Calculations on the (110) surface of B2 PdAl (Pm-3m) (6.5 Å film) with DFT (PBE) yield an E_surf of 1.2 J/m^2.
With r²SCAN+D3(BJ), we obtain for the (100) surface of Cu3Se2 (P-421m) (d_slab = 12.5 Å) (remark: doubtful: it includes the strain energy of another functional's geometry) an E_surf of 1.4 J/m^2.
With DFT (PBE), we obtain for the (110) surface of body-centered cubic molybdenum (d_slab = 15.7 Å) an E_surf of 2.8 J/m^2. Experiment gives Mo (Im-3m) a mean surface energy of 3 J/m².
With SevenNet-l3i5 (machine-learned potential), we obtain for the (110) surface of antifluorite lithium oxide (d_slab = 8.2 Å) an E_surf of 0.9 J/m^2.
With SevenNet-0+D3(BJ) (machine-learned potential), we obtain for the (010) surface of γ-alane (d_slab = 7.3 Å) (remark: doubtful: the cells may differ in a second way, such as a distortion that only some of them made, so their differences needn't come from the stated change) an E_surf of 0.4 J/m^2.
With PET-OMat-S (machine-learned potential), we obtain for the (001) surface of monoclinic cobalt diantimonide (d_slab = 5.8 Å) an E_surf of 0.7 J/m^2.
With PET-OMat-S (machine-learned potential), we obtain for the (11-20) surface of ordered InAs0.5Sb0.5 (R3m) (d_slab = 11.2 Å) an E_surf of 0.4 J/m^2.
Calculations on the (100) surface of ThGe2 (thorium digermanide) (Cmmm) (d_slab = 6.0 Å) with r²SCAN+D3(BJ)-ATM (remark: doubtful: it includes the strain energy of another functional's geometry) yield an E_surf of 1.2 J/m^2.
With PET-MAD-S 1.6 (machine-learned potential), we obtain for the (100) surface of BaIn4 (I4/mmm) (d_slab = 7.4 Å) an E_surf of 0.6 J/m^2.
With DFT (PBE), we obtain for the (11-20) surface of CdHg2STe2 (P3m1) (d_slab = 6.8 Å) an E_surf of 0.1 J/m^2.
Calculations on the (110) surface of LiMg2Pt (Fm-3m) (d_slab = 11.3 Å) with DFT (PBE) (remark: doubtful: it includes the strain energy of another functional's geometry) yield an E_surf of 1.1 J/m^2.
Calculations on the (001) surface of rock salt yttrium arsenide (d_slab = 11.5 Å) with WC (remark: doubtful: it includes the strain energy of another functional's geometry) yield an E_surf of 0.8 J/m^2.
With MACE-MPA-0 (machine-learned potential), we obtain for the (100) surface of epsilon-Ag3Sn (d_slab = 4.9 Å) an E_surf of 0.6 J/m^2.
With DFT (PBE), we obtain for the (0001) surface of SnO2 (tin dioxide) (P3121) (d_slab = 10.6 Å) an E_surf of 0.5 J/m^2.
Calculations on the (010) surface of ZrTaN2 (C2/m) (6.1 Å film) with DFT (PBEsol) yield an E_surf of 2.6 J/m^2.
With DFT (PBEsol), we obtain for the (11-20) surface of rhombohedral lanthanum gallate (R-3c) (d_slab = 5.5 Å) an E_surf of 1.0 J/m^2.
Calculations on the (001) surface of HfVO4 (P21/c) (d_slab = 10.2 Å) with r2SCAN meta-GGA (remark: doubtful: it includes the strain energy of another functional's geometry) yield an E_surf of 1.1 J/m^2.
Calculations on the (001) surface of Hf2TiN3 (Immm) (18.7 Å film) with DFT (PBEsol) yield an E_surf of 3.1 J/m^2.
With PET-OMat-S (machine-learned potential), we obtain for the (110) surface of TaCo2Al (P4/mmm) (5.9 Å film) an E_surf of 2.2 J/m^2.
Calculations on the (11-20) surface of ordered Cd0.75Zn0.25Se (P3m1) (d_slab = 6.3 Å) with DFT (PBEsol) yield an E_surf of 0.3 J/m^2.
Calculations on the (11-20) surface of InGaZnO4 (IGZO) (R3m) (d_slab = 6.6 Å) with vdW-DF-cx yield an E_surf of 1.3 J/m^2.
With DFT (PBE), we obtain for the (110) surface of B2 TiRu (Pm-3m) (d_slab = 13.1 Å) an E_surf of 2.6 J/m^2.
Calculations on the (110) surface of fluorite-type barium chloride (d_slab = 12.9 Å) with DFT (PBE) yield an E_surf of 0.3 J/m^2.
Calculations on the (010) surface of CrTaO4 (chromium tantalate) (Cmmm) (d_slab = 13.1 Å) with DFT (PBE) (remark: doubtful: it includes the strain energy of another functional's geometry) yield an E_surf of 0.5 J/m^2.
With PET-OMat-S (machine-learned potential), we obtain for the (010) surface of TiIrSi2 (P21/m) (8.0 Å film) an E_surf of 1.3 J/m^2.
Calculations on the (100) surface of Co2NiSi6 (Immm) (d_slab = 7.5 Å) with DFT (PBEsol) yield an E_surf of 1.9 J/m^2.
Calculations on the (11-20) surface of ordered In0.2Ga0.8P (R3m) (d_slab = 7.8 Å) with DFT (PBEsol) yield an E_surf of 0.8 J/m^2.
With DFT (PBEsol), we obtain for the (001) surface of ordered Zr0.5Ti0.5O2 (P2/c) (d_slab = 10.2 Å) an E_surf of 1.1 J/m^2.
Calculations on the (100) surface of ordered InP0.2As0.8 (I-4m2) (d_slab = 8.6 Å) with PET-MAD-S 1.6 (machine-learned potential) yield an E_surf of 0.6 J/m^2.
With r2SCAN meta-GGA, we obtain for the (110) surface of Cd2SSe (P4/mmm) (11.0 Å film) an E_surf of 0.3 J/m^2.
Calculations on the (010) surface of TiNbSi4 (Amm2) (d_slab = 7.0 Å) with DFT (PBE) (remark: doubtful: it includes the strain energy of another functional's geometry) yield an E_surf of 1.8 J/m^2.
With PET-OMat-S (machine-learned potential), we obtain for the (001) surface of TiVSi4 (P2/c) (d_slab = 8.1 Å) an E_surf of 2.3 J/m^2.